PBE0@PBE run on Li2CaSiO4 (P3121), on the lattice of Li2SrSiO4 finished: calculated min. direct gap = 7.428 eV
GW (G0W0@PBE) run on 1T-HfSe2 finished: calculated min. direct gap = 2.212 eV [measured: smallest direct gap = 2.02 eV (1T, reflectivity)]
DFT (LDA) run on rutile HfO2 (P4_2/mnm) finished: calculated min. direct gap = 3.866 eV [measured: HfO2 (monoclinic, P21/c): smallest direct gap = 5.61 eV (powder, 300 K, diffuse reflectance)]
rev-vdW-DF2 run on ordered Mo0.5W0.5S2 (P-6m2), +0.8% biaxial strain in the (0001) plane finished: calculated min. direct gap = 1.423 eV [measured: unstrained Mo0.5W0.5S2 (alloy, 2H, P63/mmc): smallest direct gap = 1.94 eV (80 K, reflectance spectroscopy)]
rSCAN run on In3PAs2 (P3m1) finished: calculated min. direct gap = 0.300 eV [measured: In3PAs2 (alloy, F-43m): band gap = 0.7 eV (0 K, transmission edge and photoluminescence)]
DFT (PBE) run on BaSn3O4, two-dimensional structure finished: calculated min. direct gap = 1.782 eV
DFT (PBE) run on ordered Ga0.2Al0.8Sb (R3m), +1.5% biaxial strain in the (0001) plane finished: calculated min. direct gap = 0.265 eV [measured: Ga0.2Al0.8Sb (alloy, F-43m): band gap = 1.49 eV (300 K, cast ingot, p-type 8.6e17 to 2.8e18 cm-3, optical)]
DFT (r2SCAN) run on delafossite LaCuO2, +1.5% biaxial strain in the (0001) plane, other dimensions held finished: calculated min. direct gap = 2.710 eV